compound  symmetry  system  theory  result  observed
O4 V1 Zr1  No. 13  -  r²SCAN  lattice parameter along the a axis 4.860 Å; lattice constant b 5.154 Å; c lattice constant 5.020 Å  -
CuZnP2O7  C2  F substituting for O (site 1 of 4), 1 in 28  r²SCAN  lattice parameter along the a axis 6.691 Å; lattice constant b 8.260 Å; c lattice constant 4.559 Å; avg. dopant–NN distance (2 neighbors) 1.796 Å; ΔV/V (per-atom volumes) 1.190 %  -
O7 P2 V1  No. 4  -  r²SCAN  lattice parameter along the a axis 4.802 Å; lattice constant b 7.906 Å; c lattice constant 6.888 Å  a = 4.772, b = 7.871, c = 6.862 Å (powder, diffraction, on the paper's own axes)
hexagonal GaTe  P63/mmc  Au substituting for Ga, 1 in 16  r2SCAN+D3(BJ)  lattice parameter along the a axis 4.108 Å; c lattice constant 16.63 Å; avg. dopant–NN distance (4 neighbors) 2.602 Å; ΔV/V (per-atom volumes) -0.339 %  -
Pd1 Ti5  No. 65  W dopant on a Ti site (site 2 of 3), 1 in 20  r²SCAN  lattice parameter along the a axis 4.424 Å; lattice constant b 13.75 Å; c lattice constant 3.235 Å; avg. dopant–NN distance (14 neighbors) 2.933 Å; ΔV/V (per-atom volumes) -0.363 %  -
Co1 Ir7  No. 225  Mn dopant on a Co site, 1 in 4  r²SCAN  lattice parameter along the a axis 7.651 Å; avg. dopant–NN distance (12 neighbors) 2.723 Å; ΔV/V (per-atom volumes) 0.358 %  -
monoclinic InTaO4  -  Zn dopant on an In site, 12.5% Zn  r²SCAN  lattice parameter along the a axis 4.826 Å; lattice constant b 5.796 Å; c lattice constant 5.150 Å; avg. dopant–NN distance (6 neighbors) 2.114 Å; ΔV/V (per-atom volumes) -0.743 %  -
RuAl2  I4/mmm  Hg substituting for Al, 1 in 18  r²SCAN  lattice parameter along the a axis 3.130 Å; c lattice constant 8.561 Å; avg. dopant–NN distance (14 neighbors) 2.854 Å; ΔV/V (per-atom volumes) 1.895 %  -
B4P2AsSb  R3m  -  r²SCAN  lattice parameter along the a axis 3.384 Å; c lattice constant 33.25 Å  -
Al7 Ti3  No. 2  Sn dopant on an Al site (site 3 of 4), 1 in 21  r²SCAN  lattice parameter along the a axis 3.910 Å; lattice constant b 5.675 Å; c lattice constant 7.523 Å; avg. dopant–NN distance (12 neighbors) 2.877 Å; ΔV/V (per-atom volumes) 1.487 %  -
monoclinic ZnAs2  -  -  r²SCAN  lattice parameter along the a axis 9.262 Å; lattice constant b 7.696 Å; c lattice constant 8.022 Å; cell angle beta (conventional cell) 102.5 deg  a = 9.287, b = 7.691, c = 8.01 Å (X-ray diffraction, on the paper's own axes)
Hg1 Po1  No. 152  Cd dopant on a Hg site, 3.7% Cd  HSE06  lattice parameter along the a axis 4.788 Å; c lattice constant 10.48 Å; avg. dopant–NN distance (4 neighbors) 2.983 Å; ΔV/V (per-atom volumes) -0.157 %  -
Ge5 Si4 Sn3  No. 8  Al dopant on a Ge site (site 5 of 5), 1 in 15  r²SCAN  lattice parameter along the a axis 15.21 Å; lattice constant b 4.103 Å; c lattice constant 9.837 Å; avg. dopant–NN distance (4 neighbors) 2.503 Å; ΔV/V (per-atom volumes) 0.108 %  -
YAuSi  P-6m2  -  r²SCAN  lattice parameter along the a axis 4.218 Å; c lattice constant 4.046 Å  -
Hf3 Se10 Ti2  No. 164  I dopant on a Se site (site 3 of 5), 1 in 30  r2SCAN+D3(BJ)  lattice parameter along the a axis 3.678 Å; c lattice constant 30.86 Å; avg. dopant–NN distance (3 neighbors) 2.950 Å; ΔV/V (per-atom volumes) 0.801 %  -
Ag2 Co5 Cu1  No. 156  Au dopant on an Ag site (next to 6 Ag and 6 Co), 25% Au  PBEsol  lattice parameter along the a axis 2.597 Å; c lattice constant 16.85 Å; avg. dopant–NN distance (12 neighbors) 2.669 Å; ΔV/V (per-atom volumes) 0.510 %  -
La1 Ni1 O3  No. 167  -  r²SCAN  lattice parameter along the a axis 5.460 Å; c lattice constant 13.09 Å  a = 5.462 Å (rhombohedral perovskite, 300 K, hexagonal setting, high-resolution synchrotron powder XRD)
S4 V3  No. 176  P dopant on a S site (4-fold site), 1 in 16  r²SCAN  lattice parameter along the a axis 9.073 Å; c lattice constant 3.247 Å; avg. dopant–NN distance (4 neighbors) 2.363 Å; ΔV/V (per-atom volumes) 0.105 %  -
Ca3 In2 Mg2  -  thin film exposing the (001) face, about 10 Å thick (on the ordered crystal's own axes)  PBEsol  lattice parameter along the a axis 3.717 Å; lattice constant b 5.017 Å; mean NN distance 3.108 Å; separation of the outermost nuclei along the surface normal 8.322 Å  -
Ge3SSeTe  Cm  P substituting for Se, 1 in 4  PBEsol  lattice parameter along the a axis 7.030 Å; lattice constant b 3.882 Å; c lattice constant 9.588 Å; avg. dopant–NN distance (6 neighbors) 2.649 Å; ΔV/V (per-atom volumes) -2.603 %  -
Co7 Ga2 Sc3  No. 12  Ni dopant on a Co site (6-fold site), 1 in 21  PBEsol  lattice parameter along the a axis 8.493 Å; lattice constant b 4.903 Å; c lattice constant 8.107 Å; avg. dopant–NN distance (6 neighbors) 2.360 Å; ΔV/V (per-atom volumes) 0.093 %  -
Co1 Mo4 Nb5  No. 123  -  r²SCAN  lattice parameter along the a axis 3.206 Å; c lattice constant 15.77 Å; ρ_calc 9.292 g/cm^3; mean NN distance 2.753 Å; shortest nearest-neighbor distance 2.709 Å  -
YCu2Sb2S2O4  I4/mmm  -  r2SCAN+D3(BJ)  lattice parameter along the a axis 3.741 Å; c lattice constant 23.39 Å  -
rocksaline MgMoN2  -  Cd dopant on a Mg site, 1 in 8  r²SCAN  lattice parameter along the a axis 2.922 Å; c lattice constant 10.66 Å; avg. dopant–NN distance (6 neighbors) 2.259 Å; ΔV/V (per-atom volumes) 2.234 %  -
Y3Sc2InN6  Cm  C substituting for N (next to 2 In, 3 Sc and 1 Y), 1 in 12  r²SCAN  lattice parameter along the a axis 17.28 Å; lattice constant b 3.358 Å; c lattice constant 5.859 Å; avg. dopant–NN distance (6 neighbors) 2.352 Å; ΔV/V (per-atom volumes) 1.061 %  -
HoOH  F-43m  -  PBEsol  lattice parameter along the a axis 5.213 Å; ρ_calc 8.529 g/cm^3; mean NN distance 2.257 Å; shortest nearest-neighbor distance 2.257 Å  a = 5.276 Å (powder diffraction)
KLaSiS4  P21  -  r²SCAN  lattice parameter along the a axis 6.623 Å; lattice constant b 6.684 Å; c lattice constant 8.703 Å  -
MgZnAl  P31m  -  r²SCAN  lattice parameter along the a axis 6.781 Å; c lattice constant 3.949 Å  -
Pd4Cu3Al2  P-3m1  -  r²SCAN  lattice parameter along the a axis 4.196 Å; c lattice constant 7.893 Å; ρ_calc 9.249 g/cm^3; mean NN distance 2.539 Å; shortest nearest-neighbor distance 2.504 Å  -
B3 Ga2 N5  No. 8  -  r²SCAN  lattice parameter along the a axis 9.196 Å; lattice constant b 2.780 Å; c lattice constant 6.955 Å  -
Ag1 Au1 Ba4 O6  No. 63  S dopant on an O site (site 3 of 3), 1 in 12  r²SCAN  lattice parameter along the a axis 13.41 Å; lattice constant b 5.963 Å; c lattice constant 11.54 Å; average distance from the impurity site to its closest neighbour 2.320 Å; ΔV/V (per-atom volumes) 4.771 %  -
Zr3GaN2  P63/mmc  Zn substituting for Ga, 1 in 6  r²SCAN  lattice parameter along the a axis 3.245 Å; c lattice constant 19.38 Å; avg. dopant–NN distance (12 neighbors) 3.077 Å; ΔV/V (per-atom volumes) 0.104 %  -